First-principles data

Within DFT (r2SCAN), As1 Te3 in Pmmm, #47 (in the SbTe$_3$ lattice) is found to have a lowest optical phonon at the zone centre (negative if imaginary) of -85.35 cm⁻¹.

C2 Si1 Ti2 W1 in P3m1, #156 was studied in r2SCAN+SOC, where its volume equals 11.9 Å³/atom.

Within DFT (PBEsol), Ag1 F6 K1 Zr1 in P312, #149 (under 20 GPa) is found to have a lowest optical phonon at the zone centre (negative if imaginary) of -211.1 cm⁻¹, a mean electronic relative permittivity of 2.858, a long-wavelength refractive index (mean over directions) of 1.691 and a birefringence (extraordinary less ordinary index) of -0.110.

Within DFT (r2SCAN), Sc3CuO6 in P-1 (-1.5% biaxial strain in the (010) plane) (remark: without LO-TO splitting) is found to have a top optical phonon of 692 cm-1.

Within MACE-MPA-0 (machine-learned potential), Ba1 Be2 P2 in I4/mmm, #139 is found to have a lowest optical phonon at the zone centre (negative if imaginary) of 108.0 cm⁻¹.

Ru2 Si1 Zr1 in Fm-3m, #225 was studied in LC-ωPBE, where its calculated smallest direct gap equals 5.116 eV.

Within DFT (r2SCAN), Ca4 Cl1 F7 in Pm, #6 is found to have a mean electronic relative permittivity of 2.295 and a long-wavelength refractive index (mean over directions) of 1.515.

Within DFT (PBEsol), Ba2 Co2 Zn1 in R-3m, #166 is found to have a volume of 28.2 Å³/atom.

In the lab, Al1 Li1 Se2 (Pna21) shows a band gap of 3.6 eV (powder, optical band gap). Within CAM-B3LYP+SOC, Al1 Li1 Se2 in I-42d, #122 is found to have a calculated smallest direct gap of 6.700 eV.

Al2 In4 P1 Sb5 in P3m1, #156 was studied in PET-MAD-S 1.6 (machine-learned potential), where its energy of formation equals -0.24 eV/atom.

rhombohedral WS$_2$ was studied in MACE-MPA-0+D3(BJ) (machine-learned potential), where its lowest optical phonon at the zone centre (negative if imaginary) equals 276.2 cm⁻¹.

Ba2ZnNAs in P21/m was studied in DFT (PBEsol) (remark: doubtful), where its static permittivity equals 27.1.

SiTe2 in Ibam was studied in rVV10, where its lowest optical phonon at the zone centre (negative if imaginary) equals 46.49 cm⁻¹.

Pt4ZnCuAl2 in Cmmm was studied in vdW-DF-cx (remark: doubtful: it includes the strain energy of another functional's geometry), where its energy of formation equals -0.81 eV/atom.

Within DFT (r2SCAN), Al3 In1 P3 Sb1 in Pmm2, #25 is found to have a calculated band gap of 1.22 eV.

antifluorite Rb$_2$O was studied in PBE0, where its calculated smallest direct gap equals 4.006 eV.

Experimentally, unstrained B1 Mg3 N3 (P63/mmc) has a volume of 12.46 Å³/atom (diffraction). B1 Mg3 N3 in P6$_3$/mmc, #194 ((0001)-plane biaxial strain: -1.5%) was studied in hybrid DFT (HSE06), where its volume equals 12.1 Å³/atom.

Heusler ScPd$_2$In in Fm-3m, #225 was studied in DFT (r2SCAN), where its density equals 8.884 g/cm³, its mean distance to the nearest neighbour equals 2.828 Å, its lattice constant a equals 6.531 Å and its mean distance from the Sc site to its 8 nearest neighbours equals 2.828 Å.

Al1 Cu1 Rh2 in P4/mmm, #123 was studied in DFT (r2SCAN), where its lattice constant a equals 4.176 Å, its lattice constant c equals 2.964 Å, its density equals 9.520 g/cm³ and its mean distance to the nearest neighbour equals 2.560 Å.

Within PET-OMat-S (machine-learned potential), Cu1 Hf2 Ru1 in P4/mmm, #123 is found to have a volume of 17.0 Å³/atom.

Ga1 P1 Si1 Te1 in P3m1, #156 was studied in rev-vdW-DF2 (remark: doubtful: the gap is so narrow that the bands may be crossed or inverted), where its calculated smallest direct gap equals 0.197 eV.

In7As2Sb5 in R3m (+1.5% uniaxial strain along [11-20]) was studied in DFT (PBEsol), where its mean transverse strain equals -0.477 %.

Within PET-OMAD-S+D3(BJ) (machine-learned potential), S3 Se5 W4 in P3m1, #156 ((0001)-plane biaxial strain: -1.2%) is found to have an energy relative to the unstrained cell of 4.654 meV/atom and a mean in-plane stress, positive in tension of -3.535 GPa.

Experimentally, Cd3 Cl3 P1 (phase not stated) has an optical gap of 2.7 eV (UV-visible absorption). Cd3 Cl3 P1 in Pm, #6 was studied in WC, where its calculated band gap equals 1.38 eV.

Within rev-vdW-DF2, Cu1 La2 Zn1 in R3m, #160 is found to have a density of states within about 0.2 eV of the Fermi level of 1.084 states/eV per atom and a mean Fermi velocity of 2.824 10⁵ m/s.

Al1 F6 Na1 Tl2 in Fm-3m, #225 was studied in hybrid DFT (HSE06), where its lowest optical phonon at the zone centre (negative if imaginary) equals 51.55 cm⁻¹.

beta-CuCNS in P6$_3$mc, #186 ((10-10)-plane biaxial strain: +1%) was studied in DFT (PBEsol), where its static permittivity equals 5.6.

Within DFT (PBEsol), Sc8Zr2LiZn in I4/mmm is found to have a calculated band gap of 0.00 eV.

Ge4 Si1 Sn3 in P-43m, #215 was studied in DFT (r2SCAN), where its density equals 5.245 g/cm³, its mean distance to the nearest neighbour equals 2.523 Å, its lattice constant a equals 5.978 Å, its mean distance from Si to its 4 nearest neighbours equals 2.456 Å and its mean distance from Sn to its 4 nearest neighbours equals 2.636 Å.

Within DFT (r2SCAN), EuLaPd2Sb2 in P-3m1 is found to have a volume of 25.6 Å³/atom.

Within optB88-vdW, SnGe in P-3m1 is found to have a lowest optical phonon at the zone centre (negative if imaginary) of 35.42 cm⁻¹.

Within hybrid DFT (HSE06), Ag1 Ti1 Zr1 in P4/mmm, #123 is found to have a bulk modulus of 111 GPa.